Calculated properties

Zn4SSeTe2 (space group Cm) (uniaxial strain ε = +3% along [010]) was studied in DFT (PBEsol), where its energy relative to the unstrained cell equals 4.669 meV/atom and its uniaxial stress, positive in tension equals 2.027 GPa.
Within PET-OMAD-S (machine-learned potential), Ti$_6$In$_2$O (space group #225) is found to have a longitudinal speed of sound in a polycrystal of 5.453 km/s, a transverse speed of sound in a polycrystal of 2.711 km/s and an elastic Debye temperature of 362.4 K.
In$_6$N$_3$PAs$_2$ (space group #157) (at 8 GPa) was studied in OFR2, where its density of states within about 0.4 eV of the Fermi level equals 0.136 states/eV per atom.
monoclinic HfMo$_2$O$_8$ (space group #15) (-1% biaxial strain in the (001) plane) was studied in r2SCAN+rVV10, where its energy relative to the unstrained cell equals 1.816 meV/atom and its mean in-plane stress, positive in tension equals -2.322 GPa.
Within r2SCAN meta-GGA, KNa$_3$Cu$_2$As$_2$ (space group #6) is found to have an energy of formation of -0.44 eV/atom.
Within PET-OMat-S (machine-learned potential), Sc3N2 (space group R-3m) is found to have an energy of formation of -1.58 eV/atom.
Within PBEsol+D3(BJ), BaCaTe$_2$ (space group #160) is found to have a calculated band gap of 1.55 eV.
Within DFT (PBEsol), MgZnSnO4 (space group Imma) is found to have a calculated band gap of 2.09 eV.
Within r2SCAN+D3(BJ)-ATM, NaAgLiRhH6 (space group P3m1) is found to have an energy of formation of -0.25 eV/atom.
Within DFT-LDA, Ti$_3$Co$_2$Cu (space group #123) (+3% biaxial strain in the (001) plane, other dimensions held) is found to have a net moment of 0.00 μB/atom.
Within r2SCAN meta-GGA, YPd$_2$Ge$_2$ (space group #139) (+1% uniaxial strain along [100]) is found to have a density of states within about 0.2 eV of the Fermi level of 0.466 states/eV per atom, an energy relative to the unstrained cell of 0.534 meV/atom and a uniaxial stress, positive in tension of 1.168 GPa.
Mo$_2$W$_5$ (space group #166) was studied in r2SCAN meta-GGA, where its density of states within about 0.2 eV of the Fermi level equals 0.445 states/eV per atom.
Within DFT (PBEsol), Rb$_2$AgF$_3$ (space group #71) is found to have a lowest optical phonon at the zone centre (negative if imaginary) of -69.78 cm⁻¹, a mean electronic relative permittivity of 2.608 and a long-wavelength refractive index (mean over directions) of 1.615.
CsHO (space group #36) (-1.5% biaxial strain in the (001) plane) was studied in r2SCAN+D3(BJ), where its volume equals 17.9 Å³/atom.
Within AM05, Mn2CoGa (space group F-43m) (+3.6% biaxial strain in the (001) plane) is found to have a net moment of 1.74 μB/atom. In experiments on unstrained Mn2CoGa (F-43m), the saturation moment per atom is 0.5125 μB (polycrystal, 5 K, SQUID VSM magnetisation).
Within DFT-LDA, Pb$_2$SnSTe$_2$ (space group #156) (+1.6% biaxial strain in the (0001) plane) (remark: doubtful: the gap is so narrow that the bands may be crossed or inverted) is found to have a calculated band gap of 0.07 eV.
Within BEEF-vdW, Fr2O4PdPt (space group Amm2) (remark: doubtful: it includes the strain energy of another functional's geometry) is found to have an energy of mixing from FrPtO2 and FrPdO2 in the Cmcm structure of -3.917 meV/atom.
BeC$_2$ (space group #136) was studied in HSE06 hybrid DFT, where its calculated smallest direct gap equals 2.963 eV.
Zr3Co4Ge4 (space group Immm) was studied in r2SCAN meta-GGA, where its density of states within about 0.4 eV of the Fermi level equals 0.679 states/eV per atom.
Within DFT (PBEsol), Pd$_2$Ga$_3$ (space group #164) (remark: without LO-TO splitting) is found to have a top optical phonon of 221 cm-1.
Within B1WC, RbCeS$_2$ (space group #166) is found to have a largest spin moment on one atom of 0.981 μB.
CoMn (space group P4/mmm) was studied in DFT (PBEsol) (remark: doubtful: it relaxed to a cell whose proportions differ from the given one's by over 8%), where its density of states within about 0.4 eV of the Fermi level equals 1.256 states/eV per atom and its largest spin moment on one atom equals 1.485 μB.
Within r2SCAN meta-GGA, NbZn$_6$Sn (space group #123) (on the lattice of NbPd6Sn) is found to have a mean distance to the nearest neighbour of 2.757 Å and a mean distance from the Zn site to its 12 nearest neighbours of 2.809 Å.
Pt2B (space group Pnnm) was studied in PET-OMAD-S (machine-learned potential), where its bulk modulus equals 239 GPa.
Within r2SCAN+SOC, TaInSeCl4 (space group C2) is found to have a calculated smallest direct gap of 1.968 eV.
LuBiO2I2 (space group P4mm) was studied in HSE06+D3(BJ), where its calculated smallest direct gap equals 3.277 eV, its hole mass (harmonic mean over directions) equals 0.583 m_e, its shear modulus (Hill average) equals 29.00 GPa, its Young's modulus (Hill average) equals 71.18 GPa, its elastic constant C11 equals 134.0 GPa and its elastic constant C12 equals 40.95 GPa.
Within DFT (PBEsol), HfTeH2 (space group Pmn21) is found to have a bulk modulus of 95 GPa.
Within MS-B86bl, Zn$_2$MgAl$_2$ (space group #139) is found to have a volume of 17.8 Å³/atom.
Within DFT (PBEsol), Na4Cd2S2TeSe (space group Cm) is found to have a mean electron mass of 0.13 m_e.
NbVW$_2$ (space group #225) was studied in DFT (PBEsol) (remark: without LO-TO splitting), where its top optical phonon equals 275 cm-1.
Within EAM (force field), Ni$_2$CuAl (space group #123) (remark: doubtful: it relaxed to a cell whose proportions differ from the given one's by over 8%) is found to have a shear modulus (Hill average) of 31.83 GPa, a Young's modulus (Hill average) of 82.05 GPa, an elastic constant C11 of 88.30 GPa, an elastic constant C12 of 59.76 GPa, an elastic constant C13 of 51.71 GPa and an elastic constant C33 of 81.83 GPa.
LuSc$_3$Ti$_2$Co$_6$ (space group #8) was studied in DFT (PBEsol), where its volume equals 14.3 Å³/atom.